the Boltzmann equation for a metal (on r2SCAN's electron-phonon coupling, with PBEsol's spin-orbit correction) run on Ba₂Pt₃ in P-3m1, #164, spin-orbit: if heavy finished: phonon-limited electrical resistivity at 300 K = 32.54 μΩ-cm, electrical resistivity due to phonon scattering at 300 K in the direction of highest conductivity (r²SCAN plus any spin-orbit coupling correction) = 26.17 μΩ-cm, ratio of worst-direction to best-direction resistivity in r2SCAN, after any SOC correction = 2.42, electron MFP at 300 K (r²SCAN, incl. SOC correction if any) = 10.2 nm, Drude momentum relaxation time of electrons at 300 K in r2SCAN, with any spin-orbit coupling correction included = 16.2 fs, r2SCAN square-wire resistivity ρ (w = 8 nm, T = 300 K, any SOC correction included) = 48.2 μΩ-cm
r²SCAN run on GdTaO4 in P2/c finished: D_calc = 8.81 g/cm3, energy above the lowest-energy combination of other phases = -62 meV per atom, cohesion energy = 7.38 eV per atom
HSE06, on the structure from r2SCANh run on ZnWN₂ in P6₃mc, #186 finished: ion-clamped dielectric constant from the HSE06 hybrid functional = 10.91
strained cells' levels (r2SCAN, without spin-orbit coupling) run on LuZnPO in R-3m finished: hole deformation potential = 3.9 eV
HSE06 run on AgHg2InSe4 in I-42m, temperature: 300 (remark: k-mesh untested) finished: lattice contribution to the thermal conductivity at 300 K, maximum over all directions (Boltzmann transport, HSE06) = 0.79 W/mK, mean phonon thermal conductivity κph at 300 K for isotopically pure material (Boltzmann transport, HSE06) = 0.77 W/mK, phonon thermal conductivity along a at 300 K from the BTE with HSE06 force constants = 0.79 W/mK, lattice thermal conductivity along the b axis at 300 K from the Boltzmann transport equation with HSE06 = 0.79 W/mK, BTE-predicted c-direction phonon thermal conductivity κph at 300 K in HSE06 = 0.72 W/mK
r²SCAN run on Cu₄MnSe₄ in P-43m, #215 finished: K0 = 71 GPa
r²SCAN run on Ni₄Si(110) surface in I4/m, #87, no spin finished: surface energy per unit area = 2.45 J/m^2
B3LYP run on tetragonal SiS₂ (remark: without LO-TO splitting) finished: ω_max(Γ) = 530 cm⁻¹ [observed: SiS2 (bulk chain structure of edge-sharing tetrahedra, Ibam): highest zone-centre phonon 630 cm⁻¹ (Raman)]
G0W0 with spin-orbit coupling run on RbPbAsO4 in Pnma finished: calculated energy band gap = 5.65 eV
HSE06 run on Nb₂Te₄O₁₃ in P-1, #2 finished: calculated energy band gap = 3.86 eV
r²SCAN run on PdPt8 in I4/mmm, (211) surface finished: surface energy per unit area = 1.89 J/m^2
r2SCAN+rVV10 run on Sr₃Al₂As₄ in C2/c, #15 finished: G = 31 GPa, Young's modulus = 77 GPa